Relaxed structures from a DFT study of C on Mg's site in MgF2 (P42/mnm)

They can include metastable forms and reference structures, such as a clean host or a free molecule. Learned potentials proposed many of the starting structures, and made any amorphous part.

A periodic cell (CF52Mg25, charge -1, atomic moments summing to 0.6 μB), relaxed in r2SCAN with forces of up to 0.13 eV/Å left:
78
Lattice="9.2388 0 -3.0447 0 4.6194 -9.1341 4.6194 9.2388 0" pbc="T T T"
Mg 6.885 6.945 -10.571
F 10.148 8.33 -10.586
F 8.363 10.117 -10.625
Mg 11.53 11.533 -10.566
F 10.162 12.94 -10.59
F 8.155 5.665 -10.162
Mg 4.575 4.614 -9.083
Mg 9.239 4.591 -9.097
F 10.651 5.998 -9.068
F 1.458 6.114 -9.114
F 3.249 7.858 -9.092
Mg 4.63 9.231 -9.089
Mg 9.217 9.221 -9.079
F 6.043 10.595 -9.111
F 10.624 10.609 -9.071
F 7.865 12.407 -9.095
F 5.868 6.087 -9.041
F 7.74 7.942 -9.034
F 12.435 12.402 -9.047
F 5.533 3.697 -7.57
Mg 2.27 6.883 -7.592
Mg 6.91 6.897 -7.569
F 5.51 8.321 -7.553
F 10.129 8.308 -7.565
F 12.928 10.103 -7.572
F 3.713 10.177 -7.584
F 8.33 10.151 -7.557
Mg 6.903 11.54 -7.571
F 3.685 5.487 -7.537
F 8.298 5.491 -7.501
Mg 11.535 11.516 -7.543
F 5.522 12.808 -7.37
Mg 9.229 4.571 -6.05
F 10.623 5.981 -6.086
F 3.201 7.831 -6.072
Mg 4.607 9.222 -6.057
F 3.252 3.166 -6.023
F 7.843 3.152 -6.011
Mg 4.613 4.584 -6.044
F 6.011 5.98 -6.041
F 7.835 7.81 -6.048
Mg 9.207 9.224 -6.049
F 6.051 10.558 -6.022
F 10.596 10.628 -6.042
Mg 2.302 6.911 -4.558
Mg 11.507 6.874 -4.597
F 5.525 8.276 -4.588
F 10.152 8.309 -4.556
F 12.783 9.974 -4.626
Mg 2.301 2.285 -4.527
Mg 6.907 2.266 -4.496
F 0.905 3.678 -4.504
F 5.516 3.662 -4.53
F 10.178 3.727 -4.536
F 3.71 5.508 -4.526
F 8.349 5.486 -4.533
Mg 6.934 6.888 -4.526
F 8.32 10.108 -4.502
F 7.965 7.724 -3.056
F 12.354 7.907 -3.079
C 13.41 9.119 -3.13
F 1.36 1.414 -3.024
F 5.995 1.385 -2.98
F 3.222 3.195 -3.003
F 7.83 3.185 -2.999
Mg 4.615 4.599 -3.014
Mg 9.254 4.57 -3.002
F 6.094 5.885 -3.047
F 10.663 6.019 -3.001
F 3.199 7.785 -3.046
Mg 4.647 9.176 -3.025
Mg 9.25 9.197 -3
F 5.7 8.172 -1.869
F 3.701 0.868 -1.512
Mg 2.299 2.273 -1.475
F 5.501 3.707 -1.494
F 3.711 5.537 -1.489
Mg 6.972 6.875 -1.503

A periodic cell (CF52Mg25), relaxed in r2SCAN with forces of up to 0.20 eV/Å left:
78
Lattice="9.2388 0 -3.0447 0 4.6194 -9.1341 4.6194 9.2388 0" pbc="T T T"
F 10.131 8.217 -10.699
F 8.365 10.095 -10.689
Mg 11.621 11.604 -10.696
F 10.126 12.929 -10.669
Mg 6.886 6.923 -10.639
F 8.103 5.56 -10.326
Mg 4.619 4.605 -9.166
Mg 9.209 4.579 -9.166
F 3.11 7.717 -9.176
Mg 4.581 9.206 -9.172
Mg 9.266 9.198 -9.158
F 6.024 10.606 -9.211
F 10.646 10.602 -9.183
F 7.822 12.453 -9.167
F 10.65 6.019 -9.126
F 5.869 6.096 -9.104
F 7.774 7.92 -9.123
F 12.421 12.416 -9.083
F 0.67 5.252 -8.763
F 3.619 5.482 -7.659
F 5.477 8.286 -7.662
F 12.929 10.127 -7.685
F 5.522 3.707 -7.628
F 8.319 5.523 -7.576
Mg 6.929 6.913 -7.647
Mg 11.536 6.909 -7.584
F 10.165 8.317 -7.617
F 3.688 10.089 -7.649
F 8.401 10.162 -7.649
Mg 6.935 11.487 -7.644
Mg 11.514 11.521 -7.633
Mg 2.363 6.956 -7.521
F 5.555 12.68 -7.276
Mg 4.642 9.233 -6.152
F 3.324 3.165 -6.142
F 7.854 3.17 -6.086
Mg 4.609 4.629 -6.128
Mg 9.239 4.613 -6.114
F 5.999 6.02 -6.118
F 10.647 6.018 -6.07
F 7.828 7.837 -6.115
Mg 9.236 9.23 -6.105
F 6.151 10.456 -6.116
F 3.236 7.842 -6.047
F 10.732 10.575 -6.047
Mg 2.332 2.329 -4.7
Mg 6.901 2.375 -4.552
F 0.934 3.724 -4.552
F 10.155 3.684 -4.609
F 5.557 3.774 -4.589
F 3.715 5.546 -4.598
F 8.306 5.493 -4.57
Mg 6.941 6.91 -4.601
F 5.513 8.262 -4.622
F 10.118 8.286 -4.603
F 8.38 10.158 -4.585
F 8.7 1.029 -4.514
Mg 11.553 6.924 -4.533
F 6.024 10.619 -3.289
F 3.249 3.226 -3.159
Mg 4.62 9.231 -3.216
F 6.036 1.399 -3.093
Mg 4.613 4.647 -3.078
Mg 9.267 4.585 -3.074
F 7.818 7.836 -3.053
F 12.424 7.792 -3.096
Mg 9.274 9.218 -3.077
F 7.849 3.203 -3.048
F 10.626 5.971 -3.038
F 5.981 6.094 -3.015
F 3.257 7.857 -3.025
Mg 2.336 2.312 -1.716
F 3.704 0.894 -1.58
F 5.488 3.699 -1.573
F 3.665 5.467 -1.554
Mg 7.026 6.858 -1.525
F 5.638 8.704 -1.484
C 0.883 0.863 -0.886

A periodic cell (CF52Mg25, charge -1, atomic moments summing to 0.6 μB), relaxed in r2SCAN with forces of up to 0.27 eV/Å left:
78
Lattice="9.2388 0 -3.0447 0 4.6194 -9.1341 4.6194 9.2388 0" pbc="T T T"
Mg 6.9 6.93 -10.662
F 10.142 8.278 -10.691
F 8.344 10.121 -10.67
Mg 11.586 11.564 -10.687
F 10.146 12.946 -10.658
F 8.22 5.639 -10.377
Mg 4.62 4.605 -9.16
Mg 9.229 4.606 -9.165
C 1.19 5.796 -9.16
F 3.184 7.789 -9.159
Mg 4.612 9.243 -9.152
Mg 9.243 9.219 -9.155
F 6.041 10.6 -9.167
F 10.639 10.614 -9.172
F 7.836 12.457 -9.163
F 0.326 4.926 -9.15
F 10.659 6.04 -9.107
F 5.914 6.074 -9.122
F 7.769 7.92 -9.128
F 12.448 12.43 -9.119
F 5.531 3.718 -7.659
F 8.34 10.135 -7.652
F 12.959 10.14 -7.664
F 3.666 5.502 -7.636
F 8.345 5.549 -7.6
Mg 6.931 6.919 -7.644
Mg 11.541 6.906 -7.585
F 5.494 8.298 -7.632
F 10.147 8.317 -7.628
F 3.694 10.09 -7.617
Mg 6.943 11.52 -7.639
Mg 11.55 11.525 -7.631
Mg 2.366 6.971 -7.532
F 1.045 3.607 -7.324
F 3.328 3.14 -6.099
F 7.775 3.292 -6.143
Mg 4.639 4.593 -6.118
Mg 9.235 4.605 -6.112
F 6.013 6.013 -6.12
F 10.651 5.99 -6.067
F 7.835 7.835 -6.12
Mg 4.644 9.234 -6.098
Mg 9.226 9.241 -6.112
F 6.097 10.538 -6.109
F 10.549 10.689 -6.149
F 3.24 7.845 -6.05
F 12.853 10.254 -4.884
Mg 2.315 2.302 -4.638
Mg 6.91 2.303 -4.606
F 0.925 3.707 -4.552
F 5.547 3.718 -4.588
F 10.142 3.656 -4.573
F 3.721 5.519 -4.606
F 8.332 5.505 -4.603
Mg 6.941 6.923 -4.59
Mg 11.591 6.952 -4.554
F 5.542 8.302 -4.613
F 10.162 8.33 -4.626
F 8.33 10.119 -4.565
F 1.431 1.421 -3.119
F 5.982 1.422 -3.063
F 3.257 3.234 -3.129
F 7.844 3.201 -3.062
Mg 4.642 4.632 -3.083
Mg 9.221 4.616 -3.072
F 6.095 5.927 -3.099
F 10.618 5.969 -3.061
F 7.957 7.749 -3.102
F 12.409 7.75 -3.052
F 3.226 7.8 -3.084
Mg 4.626 9.224 -3.053
Mg 9.278 9.203 -3.075
F 5.678 8.232 -1.843
Mg 2.371 2.351 -1.654
F 3.699 5.479 -1.56
Mg 6.954 6.899 -1.564
F 3.68 0.887 -1.546
F 5.495 3.695 -1.546

A periodic cell (CF52Mg25, charge +2), relaxed in r2SCAN with forces of up to 0.16 eV/Å left:
78
Lattice="9.2388 0 -3.0447 0 4.6194 -9.1341 4.6194 9.2388 0" pbc="T T T"
F 12.708 12.462 -12.012
F 8.639 5.24 -11.48
Mg 6.756 7.093 -10.671
F 10.153 12.917 -10.663
F 10.263 8.352 -10.649
F 8.41 10.039 -10.61
Mg 11.387 11.417 -10.518
F 6.083 6.005 -9.184
F 10.578 5.962 -9.21
F 7.933 7.666 -9.203
F 3.295 7.906 -9.157
F 12.432 12.565 -9.218
Mg 4.616 4.654 -9.137
F 1.568 6.085 -9.113
Mg 9.314 9.083 -9.107
Mg 4.589 9.323 -9.128
F 5.998 10.747 -9.132
F 7.828 12.448 -9.13
F 10.57 10.612 -9.015
Mg 9.243 4.615 -8.882
C 4.511 13.322 -8.813
F 5.279 12.882 -7.758
Mg 2.405 6.945 -7.654
F 5.581 8.397 -7.661
F 12.914 10.245 -7.749
F 5.519 3.732 -7.636
F 3.769 5.546 -7.591
Mg 6.912 6.939 -7.59
F 10.195 8.264 -7.565
F 8.33 9.965 -7.644
F 3.691 10.215 -7.599
Mg 7.117 11.4 -7.607
Mg 11.503 11.591 -7.567
F 8.28 5.521 -7.527
F 10.592 5.965 -6.199
F 3.171 3.24 -6.124
F 7.777 3.26 -6.072
Mg 4.646 4.613 -6.081
F 6.004 6.054 -6.058
F 3.245 7.84 -6.1
F 7.848 7.824 -6.057
Mg 4.644 9.247 -6.126
Mg 9.268 9.197 -6.063
F 6.01 10.703 -6.141
F 10.526 10.7 -6.105
Mg 9.176 4.605 -5.997
F 12.765 10.138 -4.786
Mg 11.408 6.836 -4.713
Mg 6.885 2.306 -4.556
F 10.178 3.737 -4.561
F 3.685 5.514 -4.597
Mg 2.34 6.902 -4.624
F 5.5 8.393 -4.551
F 8.327 10.126 -4.572
Mg 2.323 2.28 -4.534
F 0.876 3.636 -4.476
F 5.528 3.746 -4.515
F 8.332 5.557 -4.464
Mg 6.899 6.967 -4.538
F 10.188 8.324 -4.517
Mg 4.461 9.384 -3.173
F 1.408 1.333 -3.011
F 6.027 1.395 -2.986
F 3.223 3.23 -3.038
F 7.855 3.175 -2.998
Mg 9.29 4.547 -3.027
Mg 4.563 4.69 -3.05
F 5.955 6.142 -2.964
F 10.685 6.072 -3.048
F 3.247 7.795 -3.044
F 7.787 7.875 -2.965
Mg 9.221 9.254 -3.03
F 3.757 0.936 -1.523
Mg 2.329 2.316 -1.505
F 5.518 3.887 -1.519
F 3.678 5.636 -1.499
Mg 7.101 6.779 -1.51
F 5.232 8.644 -0.767

A periodic cell (CF52Mg25), relaxed in r2SCAN with forces of up to 0.34 eV/Å left:
78
Lattice="9.2388 0 -3.0447 0 4.6194 -9.1341 4.6194 9.2388 0" pbc="T T T"
F 10.132 8.227 -10.697
F 8.349 10.105 -10.69
Mg 11.62 11.605 -10.694
F 10.129 12.931 -10.668
Mg 6.889 6.927 -10.639
F 8.121 5.577 -10.327
Mg 4.622 4.604 -9.165
Mg 9.21 4.585 -9.161
F 3.106 7.714 -9.176
Mg 4.581 9.208 -9.175
Mg 9.26 9.207 -9.161
F 6.019 10.613 -9.206
F 10.644 10.608 -9.183
F 7.825 12.455 -9.161
F 10.651 6.024 -9.129
F 5.876 6.091 -9.108
F 7.772 7.925 -9.122
F 12.421 12.424 -9.084
F 0.673 5.217 -8.77
F 3.621 5.492 -7.659
F 5.472 8.282 -7.665
F 3.682 10.085 -7.651
F 12.932 10.13 -7.685
F 5.525 3.708 -7.626
F 8.321 5.522 -7.571
Mg 6.931 6.912 -7.648
Mg 11.528 6.912 -7.583
F 10.16 8.32 -7.62
F 8.4 10.164 -7.648
Mg 6.939 11.489 -7.642
Mg 11.517 11.522 -7.632
Mg 2.368 6.97 -7.516
F 5.564 12.683 -7.26
Mg 4.643 9.239 -6.154
F 3.328 3.166 -6.14
F 7.856 3.165 -6.08
Mg 4.605 4.636 -6.13
Mg 9.241 4.61 -6.109
F 6.003 6.017 -6.119
F 10.644 6.019 -6.067
F 7.831 7.835 -6.117
Mg 9.236 9.23 -6.106
F 6.154 10.457 -6.117
F 3.239 7.847 -6.041
F 10.728 10.579 -6.046
Mg 2.332 2.33 -4.699
Mg 6.886 2.384 -4.553
F 10.148 3.673 -4.6
F 5.55 3.782 -4.587
F 3.706 5.546 -4.599
F 8.303 5.489 -4.57
Mg 6.943 6.909 -4.603
F 5.52 8.263 -4.636
F 10.125 8.293 -4.604
F 8.384 10.161 -4.585
F 8.708 0.979 -4.515
F 0.937 3.727 -4.545
Mg 11.554 6.929 -4.531
F 6.025 10.612 -3.289
F 3.245 3.225 -3.152
Mg 4.627 9.219 -3.225
F 6.039 1.4 -3.092
F 7.85 3.199 -3.053
Mg 9.262 4.592 -3.071
Mg 4.604 4.652 -3.076
F 7.825 7.834 -3.061
F 12.428 7.794 -3.093
Mg 9.277 9.217 -3.077
F 10.621 5.978 -3.039
F 5.974 6.099 -3.018
F 3.254 7.854 -3.029
Mg 2.332 2.302 -1.715
F 3.706 0.892 -1.578
F 5.49 3.702 -1.575
F 3.663 5.471 -1.551
Mg 7.005 6.883 -1.526
F 5.655 8.651 -1.505
C 0.879 0.834 -0.893

A periodic cell (CF52Mg25), relaxed in r2SCAN with forces of up to 0.19 eV/Å left:
78
Lattice="9.2388 0 -3.0447 0 4.6194 -9.1341 4.6194 9.2388 0" pbc="T T T"
Mg 6.941 6.938 -10.652
F 10.163 12.945 -10.659
F 10.181 8.292 -10.65
F 8.401 10.122 -10.643
Mg 11.554 11.54 -10.646
F 8.258 5.614 -10.407
C 4.747 13.587 -9.161
Mg 4.633 4.649 -9.144
F 1.565 5.976 -9.139
F 5.976 6.078 -9.096
F 3.238 7.857 -9.139
F 7.82 7.9 -9.096
Mg 4.624 9.229 -9.136
Mg 9.305 9.184 -9.128
F 6.08 10.591 -9.13
F 10.654 10.632 -9.127
F 7.871 12.435 -9.133
F 12.503 12.448 -9.141
Mg 9.146 4.721 -9.048
F 5.429 12.953 -8.085
F 12.943 10.17 -7.673
F 5.53 3.717 -7.638
F 3.744 5.524 -7.595
Mg 2.332 6.896 -7.624
Mg 6.921 6.964 -7.596
F 10.194 8.29 -7.592
F 5.54 8.358 -7.592
F 3.714 10.138 -7.613
F 8.396 10.097 -7.612
Mg 7.049 11.442 -7.637
Mg 11.552 11.564 -7.604
F 8.329 5.597 -7.521
F 3.171 3.249 -6.143
F 7.777 3.323 -6.119
Mg 4.646 4.618 -6.096
Mg 9.235 4.63 -6.054
F 1.449 5.944 -6.088
F 6.022 6.042 -6.062
F 10.659 6.004 -6.086
F 3.232 7.819 -6.086
F 7.84 7.866 -6.059
Mg 4.613 9.239 -6.099
Mg 9.286 9.217 -6.073
F 6 10.697 -6.147
F 10.572 10.694 -6.119
F 12.855 10.268 -4.866
Mg 2.303 2.319 -4.576
Mg 6.927 2.332 -4.569
F 0.88 3.714 -4.578
F 5.522 3.721 -4.565
F 10.154 3.694 -4.578
F 3.73 5.51 -4.566
Mg 2.345 6.894 -4.568
Mg 11.566 6.91 -4.569
F 8.33 10.152 -4.587
F 8.349 5.56 -4.519
Mg 6.934 6.949 -4.549
F 10.168 8.316 -4.546
F 5.53 8.357 -4.549
F 1.441 1.353 -3.061
F 3.21 3.223 -3.061
Mg 4.564 9.3 -3.08
F 6.012 1.424 -3.047
F 7.825 3.256 -3.043
Mg 4.627 4.609 -3.04
Mg 9.274 4.576 -3.04
F 10.649 6.005 -3.042
F 6.008 6.067 -3.002
F 12.542 7.692 -3.043
F 3.276 7.798 -3.042
F 7.8 7.879 -2.994
Mg 9.261 9.261 -3.047
F 3.745 0.919 -1.54
Mg 2.317 2.293 -1.522
F 5.544 3.725 -1.527
F 3.723 5.513 -1.53
Mg 7.025 6.846 -1.503
F 5.45 8.297 -1.211

A periodic cell (CF52Mg25, charge -4), relaxed in r2SCAN with forces of up to 0.28 eV/Å left:
78
Lattice="9.2388 0 -3.0447 0 4.6194 -9.1341 4.6194 9.2388 0" pbc="T T T"
F 9.648 12.507 -10.791
C 8.3 5.601 -10.742
Mg 6.9 7.041 -10.712
F 10.161 8.322 -10.714
F 8.373 10.169 -10.72
Mg 11.608 11.766 -10.696
F 6.807 4.545 -10.635
Mg 4.745 4.569 -9.253
Mg 9.299 4.616 -9.236
F 1.497 6.052 -9.224
F 3.249 7.853 -9.181
Mg 9.286 9.278 -9.198
F 6.122 10.575 -9.179
F 10.646 10.685 -9.208
F 5.818 6.222 -9.077
F 7.754 8.089 -9.101
Mg 4.635 9.278 -9.141
F 7.934 12.414 -9.067
F 12.626 12.319 -9.043
F 12.816 10.051 -7.774
F 5.631 3.707 -7.705
F 3.732 5.461 -7.676
Mg 2.315 6.865 -7.679
Mg 6.986 6.941 -7.709
F 10.196 8.336 -7.693
F 3.719 10.183 -7.65
F 8.369 5.531 -7.572
F 5.548 8.38 -7.629
F 8.427 10.156 -7.626
Mg 6.996 11.489 -7.639
Mg 11.633 11.475 -7.618
F 5.731 12.843 -7.526
Mg 4.676 4.593 -6.188
Mg 9.285 4.591 -6.15
F 6.098 5.953 -6.205
F 10.666 5.984 -6.159
F 3.236 7.819 -6.236
F 7.936 7.814 -6.185
F 3.343 3.151 -6.095
F 7.852 3.258 -6.124
F 1.537 6.008 -6.078
Mg 4.623 9.249 -6.054
Mg 9.316 9.216 -6.131
F 6.093 10.595 -6.124
F 10.593 10.696 -6.13
F 5.579 8.169 -4.86
F 5.583 3.765 -4.666
F 3.789 5.523 -4.663
Mg 6.934 6.922 -4.662
Mg 11.624 6.909 -4.655
F 8.351 10.092 -4.656
F 12.871 10.192 -4.709
Mg 2.339 2.27 -4.603
Mg 6.982 2.298 -4.575
F 1.004 3.732 -4.603
F 10.195 3.733 -4.603
F 8.412 5.591 -4.645
Mg 2.427 6.978 -4.623
F 10.197 8.316 -4.595
Mg 13.805 9.311 -3.284
F 5.783 1.596 -3.187
F 7.727 3.49 -3.178
F 12.594 7.668 -3.19
F 7.793 7.878 -3.214
F 1.54 1.49 -3.097
F 3.312 3.254 -3.113
Mg 4.686 4.648 -3.119
Mg 9.277 4.657 -3.104
F 6.103 5.993 -3.09
F 10.709 5.993 -3.119
F 3.21 7.713 -3.097
Mg 9.264 9.221 -3.089
F 3.777 0.897 -1.559
Mg 2.354 2.291 -1.603
F 5.517 3.778 -1.556
F 3.725 5.464 -1.592
Mg 7.025 7.003 -1.572
F 5.717 8.291 -1.359

A periodic cell (CF128Mg63, charge +2), relaxed in r2SCAN:
192
Lattice="-9.2388 -9.2388 0 9.2388 -9.2388 0 0 -9.2388 12.1788" pbc="T T T"
F 0.687 -17.525 0.004
F -1.356 -15.322 0.005
Mg -4.488 -13.991 0.005
Mg 0.002 -13.889 0.003
F -3.187 -12.496 0.006
F 1.438 -12.516 0.005
F -5.958 -10.724 0.004
F 3.271 -10.684 0.004
F -1.397 -10.65 0.004
F 8.404 -9.957 0
C -8.813 -9.581 0
Mg -4.579 -9.26 0.005
Mg 0.008 -9.25 0.005
Mg 4.636 -9.241 0.005
F 6.062 -7.878 0.004
F -3.249 -7.818 0.004
F 1.397 -7.834 0.006
F -6.1 -6.13 0.006
F 3.259 -6.058 0.004
F -1.415 -5.989 0.006
Mg -4.614 -4.625 0.005
Mg 0.013 -4.641 0.004
F 1.445 -3.217 0.002
F -3.119 -3.127 0.004
F -8.239 -10.099 1.116
F 0.919 -14.859 1.519
F -3.64 -14.831 1.548
F -5.422 -13.073 1.502
F -0.879 -12.981 1.523
F 3.737 -12.983 1.527
Mg -6.728 -11.744 1.526
Mg -2.284 -11.574 1.52
Mg 2.32 -11.566 1.524
F -3.718 -10.164 1.53
F 0.928 -10.167 1.507
F 5.606 -10.154 1.522
F -5.622 -8.371 1.477
F 3.721 -8.361 1.524
F -0.915 -8.329 1.506
Mg -2.304 -6.933 1.522
Mg 2.325 -6.945 1.52
F -3.72 -5.517 1.521
F 0.929 -5.495 1.525
F -0.887 -3.616 1.481
Mg -2.27 -16.216 1.558
Mg 2.402 -16.092 1.679
Mg 6.837 -11.636 1.683
F -0.949 -17.561 1.814
F -3.201 -12.484 3.03
F 1.43 -12.505 3.035
F -7.86 -12.392 2.98
F -1.387 -10.652 3.025
F 3.258 -10.672 3.036
F -6.065 -10.63 2.986
Mg 0.007 -9.248 3.007
F -3.255 -7.823 3.018
F 1.398 -7.837 3.022
F -1.415 -5.983 3.018
F 3.242 -6.037 3.03
Mg 0.003 -4.607 3.048
F -3.248 -17.065 3.105
F 1.431 -17.136 3.057
F 3.256 -15.264 3.15
F -1.405 -15.249 3.103
Mg -4.555 -13.923 3.062
Mg 0.001 -13.88 3.063
Mg 4.623 -13.868 3.098
F 7.888 -10.678 3.062
Mg -4.617 -9.253 3.05
Mg 4.623 -9.235 3.064
F 6.008 -12.491 3.152
Mg -0.118 -18.369 3.263
F -5.538 -12.943 4.515
Mg -2.297 -11.564 4.538
F -3.715 -10.172 4.55
F 0.928 -10.163 4.515
F -0.915 -8.328 4.503
Mg 2.315 -6.931 4.538
F 0.927 -5.508 4.546
F 0.892 -19.372 4.6
F 3.695 -17.603 4.561
Mg 2.314 -16.2 4.647
Mg -2.335 -16.146 4.619
F -3.71 -14.765 4.603
F 0.921 -14.807 4.576
F 5.529 -14.77 4.594
F -0.884 -12.95 4.576
F 3.704 -12.955 4.594
F 8.348 -12.93 4.564
Mg 2.316 -11.561 4.564
Mg -6.937 -11.542 4.576
F 5.556 -10.151 4.575
F 3.695 -8.351 4.578
Mg -2.313 -6.928 4.552
Mg 6.945 -11.55 4.65
F -0.949 -17.538 4.751
F -1.375 -10.647 6.048
Mg 0.01 -9.249 5.989
F 1.396 -7.85 6.046
F 1.4 -21.694 6.089
F -1.388 -19.881 6.142
F -3.244 -17.072 6.133
F 1.402 -17.101 6.14
F -6.023 -15.256 6.059
F 3.222 -15.269 6.128
F -1.4 -15.243 6.133
Mg 0.015 -13.872 6.097
Mg -4.636 -13.842 6.077
Mg 4.602 -13.848 6.111
F -3.216 -12.46 6.059
F 1.405 -12.46 6.102
F 6.012 -12.456 6.13
F -6.019 -10.647 6.089
F 3.22 -10.647 6.098
Mg -4.608 -9.257 6.091
Mg 4.623 -9.249 6.098
F -3.239 -7.84 6.054
F -1.402 -6.002 6.053
Mg 0.008 -4.626 6.09
Mg 0.005 -18.489 6.2
F -0.945 -8.3 7.439
Mg -6.93 -16.19 7.54
Mg -2.283 -11.555 7.539
F -0.893 -22.184 7.612
Mg 2.315 -20.797 7.625
F -3.723 -19.404 7.639
F -5.551 -17.595 7.626
F 3.701 -17.599 7.609
Mg -2.314 -16.164 7.636
Mg 2.32 -16.181 7.65
Mg 6.906 -16.149 7.568
F -8.325 -14.798 7.611
F -3.709 -14.765 7.593
F 0.933 -14.757 7.641
F 5.53 -14.768 7.585
F -5.533 -12.948 7.595
F -0.882 -12.937 7.624
Mg 2.305 -11.542 7.612
F -3.674 -10.158 7.614
F 0.899 -10.129 7.588
Mg -2.307 -20.798 7.651
F 0.923 -19.404 7.674
F -0.918 -17.566 7.687
F 3.7 -12.948 7.673
Mg -0.11 -9.128 8.926
F -5.984 -15.256 9.037
F -3.225 -12.49 9.036
Mg -0.005 -23.112 9.125
Mg -4.623 -18.485 9.139
Mg 4.629 -18.479 9.125
F -7.807 -17.127 9.131
F 5.994 -17.067 9.082
F 7.831 -15.246 9.083
Mg -4.614 -13.863 9.089
Mg 0.01 -13.853 9.139
Mg 4.683 -13.928 9.126
F -1.339 -10.681 9.128
F -3.207 -21.722 9.159
F 1.425 -21.739 9.153
F -1.394 -19.887 9.164
F 3.26 -19.912 9.154
Mg 0.005 -18.487 9.182
F -3.259 -17.056 9.17
F 1.401 -17.083 9.166
F 3.245 -15.283 9.158
F -1.413 -15.224 9.17
F 1.384 -12.399 9.207
F 3.172 -10.628 9.202
F 8.292 -17.556 10.371
Mg -6.836 -16.086 10.508
Mg -2.394 -11.636 10.506
Mg 6.969 -16.216 10.629
F 5.598 -14.833 10.641
F 0.919 -24.094 10.668
F -0.884 -22.217 10.665
F 3.737 -22.221 10.661
Mg -2.29 -20.811 10.668
Mg 2.319 -20.804 10.665
F -3.721 -19.399 10.657
F 0.927 -19.405 10.683
F 5.613 -19.393 10.667
F -5.622 -17.607 10.712
F -0.916 -17.567 10.684
F 3.724 -17.604 10.664
Mg -2.304 -16.17 10.667
Mg 2.327 -16.189 10.669
F -3.717 -14.752 10.667
F 0.93 -14.739 10.664
F 3.819 -13.073 10.687
F -0.883 -12.861 10.704
Mg 2.513 -11.745 10.66
F 0.998 -10.094 11.058
